formula	symmetry	system	expt.	theory	remark	result
Co5 Fe1 Mn2 Ni12	Pm	-	-	r²SCAN	-	ρ 8.828 g cm⁻³; average nearest-neighbor distance ⟨dNN⟩ 2.452 Å; lattice parameter along the a axis 7.881 Å; lattice constant b 3.504 Å; lattice parameter c 7.933 Å; ∠(a, c) of the conventional cell 90.52 degrees
BaMgAg	-	(001) film, about 9 Å thick (on the ordered crystal's own axes), with Ca for the outermost Ba	-	HSE06	-	calculated energy gap 0.00 eV
Pt6 Ti1 Y1	P4/mmm	-	-	r²SCAN	-	near-Fermi-level density of states (DOS, window half-width ≈ 0.4 eV) 0.466 states/eV per atom
Ag11 Na1 O16 Sb4	P2	-	-	PBEsol+D3(BJ)	doubtful: it includes the strain energy of another functional's geometry	alloy formation enthalpy from the P4122 parent compounds Ag3SbO4 and Na3SbO4 -0.320 meV atom⁻¹
CaLa2SnN	P4/mmm	neutral Sn vacancy, 30-atom cell	-	r2SCAN-L	-	near-Fermi-level density of states (DOS, window half-width ≈ 0.4 eV) 0.603 states/eV per atom
Ba2 La1 O3 Ru1 S3	Fmm2	-	-	r2SCAN+D3(BJ)-ATM	-	magnetization M 0.30 μ_B/atom
cubic perovskite BaZrO3	-	Br(O), on 1 of 24 sublattice sites	undoped BaZrO3 (Pm-3m): band gap = 5.1 eV (powder, UV-vis diffuse reflectance)	HSE06	-	calculated largest eigenvalue gap in the neighborhood of the Fermi level 3.844 eV; largest local magnetic moment (spin contribution) 0.116 Bohr magnetons
Zn4SSeTe2	R3m	I substituting for Se (site 2 of 2), 1 in 6	-	r²SCAN	-	lattice parameter along the a axis 4.166 Å; lattice parameter c 81.05 Å; average distance from the dopant site to its 4 nearest neighbors 2.849 Å; change in cell volume per atom 2.509 %
In1 Mg14 Sn1	P4/mmm	neutral N(i), cell size N_atoms = 32	-	WC	-	near-Fermi-level density of states (DOS, window half-width ≈ 0.4 eV) 0.399 states/eV per atom
Ga5 P3 Sb2	Imm2	Ge(P) (site 1 of 2), on 1 of 9 sublattice sites	-	r²SCAN	-	calculated largest eigenvalue gap in the neighborhood of the Fermi level 0.555 eV; calculated energy gap between occupied and unoccupied states 0.000 eV
Al2 Ga1 Pt4 Y1	R-3m	neutral V(Y), 32-atom supercell, elemental reference states	-	PBEsol	-	formation energy E_f 5.44 eV
S1 Sc8 Se6 Te5	Pm	-	-	HSE06+D3	-	cell volume per atom 26.8 Å³ per atom
B2 Ga1 Ta5	Fmmm	neutral Ga(Ta) (3-fold site), cell size N_atoms = 32	-	r2SCAN+D3(BJ)	-	near-Fermi-level density of states (DOS, window half-width ≈ 0.4 eV) 0.436 states/eV per atom
Mo2 Nb1	I4/mmm	-	-	r²SCAN	-	cell volume per atom 16.3 Å³ per atom
Au1 In8 Ni3	Ibam	-	-	r²SCAN	-	E_f -0.14 eV atom⁻¹
Cu1 Pt2 Y1	I4/mmm	(100)-oriented surface, 10.2 Å slab	-	PBEsol	-	surface energy 1.73 J/m²
Am1 Br1 O1	P4/nmm	neutral V(Am), cell size N_atoms = 24	-	r²SCAN	doubtful	near-Fermi-level density of states (DOS, window half-width ≈ 0.4 eV) 0.742 states/eV per atom; spin polarisation near the Fermi level 100 %
Ag2 Au5 Zn5	C2/m	neutral V(Au) (next to 2 Ag, 3 Au and 7 Zn), cell size N_atoms = 36	-	PBEsol	-	near-Fermi-level density of states (DOS, window half-width ≈ 0.4 eV) 0.284 states/eV per atom
Cu1 Pt1 Ta1 Zn1	F-43m	(110)-oriented surface, 4.3 Å slab	-	PBEsol	-	surface energy 1.91 J/m²
Se1 Te7 V3 W1	Cm	-	-	rVV10	doubtful: it relaxed to a cell whose proportions differ from the given one's by over 8%	near-Fermi-level density of states (DOS, window half-width ≈ 0.4 eV) 0.473 states/eV per atom; spin polarisation near the Fermi level -10.76 %; largest local magnetic moment (spin contribution) 1.021 Bohr magnetons
Al4 Ir2 Ni1 Pt1	P4mm	Ru(Ir) (8-fold site), on 1 of 8 sublattice sites	-	r2SCAN+rVV10	-	substitutional energy 0.11 eV
Ba3 Ge2 In4	C2/m	(010)-oriented surface, 9.5 Å slab	-	HSE06	-	calculated energy gap 0.00 eV
LaY3Zn3Ga	R3m	-	-	PET-OMat-S (machine-learned potential)	-	bulk modulus K 54 GPa
TiNb2Sb	P42/mmc	Pb substituting for Sb, 1 in 8	-	HSE06	-	near-Fermi-level density of states (DOS, window half-width ≈ 0.4 eV) 0.799 states/eV per atom
Ir1 La1 Pt1 Si2	P4/nmm	(100)-oriented surface, 4.2 Å slab	-	mBEEF	doubtful: it includes the strain energy of another functional's geometry	surface energy 1.58 J/m²
As1 Ba1 Sb1	P2_1/m	(010)-oriented surface, 10.7 Å slab	-	HSE06	-	calculated energy gap 0.00 eV
Cu1 Pt2 Zn1	R-3m	neutral V(Cu), 36-atom supercell, elemental reference states	-	r2SCAN+SOC	doubtful: it includes the strain energy of another functional's geometry	formation energy E_f 0.92 eV
Bi1 In1 Na2 Se4	P2/m	neutral Na(In), 32-atom supercell, elemental reference states	-	LDA	doubtful: it includes the strain energy of another functional's geometry	formation energy E_f 0.89 eV
Al3 Ru6 Ta1 Ti2	P-3m1	(10-10)-oriented surface, 7.4 Å slab	-	PBEsol	-	vacuum work function 4.22 eV
Ag2 Ga1 In1 Sr1	Imm2	neutral V(Sr), cell size N_atoms = 25	-	PBEsol	-	near-Fermi-level density of states (DOS, window half-width ≈ 0.4 eV) 0.460 states/eV per atom
C2 S2 Ti3 Zr1	P3m1	neutral V(Zr), 32-atom supercell, elemental reference states	-	AM05	doubtful: it includes the strain energy of another functional's geometry	formation energy E_f 5.07 eV
Y4N2STe2	C2/m	(010) surface, 7.9 Å film	-	HSE06	-	average nearest-neighbor distance ⟨dNN⟩ 2.388 Å; geometric slab thickness excluding atomic radii 6.533 Å; shortest interatomic distance d_min 2.069 Å